Calculated properties

[DFT (PBEsol)] orthorhombic Ca5Ga2P4 in Cmce, No. 64, at 6 GPa: density of electronic states g(E) within roughly 0.4 eV on either side of the Fermi level = 0.229 states/eV per atom
[SOGGA] triclinic C10H22MnN4O16P4 in P-1, No. 2, at 5 GPa: largest local spin magnetic moment μ_spin = 4.485 μ_B
[r2SCAN meta-GGA] monoclinic Ba2LuScAu2Te6 in C2/m, No. 12: electron band mass = 0.55 mₑ
[r2SCAN meta-GGA] tetragonal V2MnPd9 in P4/mmm, No. 123: C13 = 141.3 GPa, C33 = 228.2 GPa, C44 = 102.8 GPa, largest local spin magnetic moment μ_spin = 4.316 μ_B, Poisson's ratio (Voigt–Reuss–Hill average) = 0.312, longitudinal sound velocity v_l (polycrystalline) = 5.069 km/s
[DFT (PBEsol)] tetragonal NaCd2InS4 in I-42m, No. 121: formation energy per atom = -0.73 eV/atom
[r2SCAN+rVV10] triclinic PSeSN3Cl2 in P-1, No. 2, on the lattice of VSeSN3Cl2: mean nearest-neighbour distance = 1.753 Å, avg. NN distance at the P site (2 neighbors) = 1.630 Å
[rev-vdW-DF2] WSSe in P-6m2, P-6m2 order with 0% unlike pairs: theoretical energy gap = 0.84 eV; vs measured: WSSe (P3m1): optical gap 1.84 eV (film, 1 layer, photoluminescence band centre)
[PET-OMAD-S (machine-learned potential)] In5AlN4As2 in P3m1: C44 = 16.09 GPa, Poisson's ratio (Voigt–Reuss–Hill average) = 0.397, H_V (empirical estimate) = 3.096 GPa, longitudinal sound velocity v_l (polycrystalline) = 4.405 km/s, v_t (polycrystal) = 1.823 km/s, Debye temperature (elastic) = 233.9 K
[DFT (PBEsol)] monoclinic ordered Al2Te0.5Se2.5 in C2, No. 5: frequency of the lowest Γ-point optical mode (negative values denote imaginary frequencies) = 92.06 cm⁻¹, strong-absorption edge at α = 10 × 10⁴ cm⁻¹ = 2.309 eV, R(589 nm) = 36.67 %, n(589 nm) = 4.054, optical extinction coefficient at a wavelength of 589 nm = 0.253, n(193 nm) = 1.816
[HSE06 hybrid DFT] hexagonal ordered Hf0.5Zr0.5CuGa in P-6m2, No. 187, +0.5% uniaxial strain along [0001]: theoretical energy gap = 0.00 eV
[GW (G0W0@r2SCAN)] rhombohedral ordered GaTe0.5S0.5 in R3m, No. 160, -2% uniaxial strain along [1-100]: theoretical lowest direct bandgap = 1.633 eV
[r2SCAN+D3(BJ)] rhombohedral As2S2Se in R-3m, No. 166: formation energy per atom = -0.09 eV/atom
[r2SCAN-L] CsCl-type CoSi: theoretical energy gap = 0.00 eV
[PBE0@PBE] rhombohedral Li4NCl in R-3m, No. 166, +1.5% biaxial strain in the (10-10) plane: theoretical energy gap = 3.55 eV
[optPBE-vdW] tetragonal Be2Zn3SSe4 in I-4m2, No. 119: average volume per atom = 20.6 Å³ per atom
[DFT (PBEsol)] Co2Pt2Cu3 in C2/m (remark: without LO-TO splitting): maximum zone-center phonon frequency (no LO-TO splitting) = 260 cm⁻¹
[r2SCAN meta-GGA] CdScPdNi in F-43m: average volume per atom = 16.3 Å³ per atom
[MACE-MPA-0 (machine-learned potential)] rhombohedral AgCu in R-3m, No. 166, +1.5% uniaxial strain along [0001], other dimensions held: strain energy E_s = 1.718 meV per atom, uniaxial tensile stress (negative in compression) = 2.348 GPa
[SevenNet-l3i5 (machine-learned potential)] monoclinic Cu2ZnGeTe3Se in Cm, No. 8, P1 order with 50% unlike pairs: average volume per atom = 26.5 Å³ per atom
[r2SCAN+rVV10] SrCaCo4As4 in I422: average volume per atom = 16.1 Å³ per atom
[PBEsol+SOC] La2Si2O7 in C2/m (remark: doubtful): directionally averaged hole effective mass (harmonic mean) = 1.269 mₑ
[HISS+SOC] tetragonal Cu9In2Ge in P4/mmm, No. 123: average volume per atom = 13.6 Å³ per atom
[vdW-DF2] monoclinic InGaAl4Sb4P2 in Cm, No. 8 (remark: doubtful: the gap is so narrow that the bands may be crossed or inverted): theoretical energy gap = 0.13 eV
[r2SCAN meta-GGA] trigonal ordered In0.5Ga0.5N in P3m1, No. 156: K_0 = 160 GPa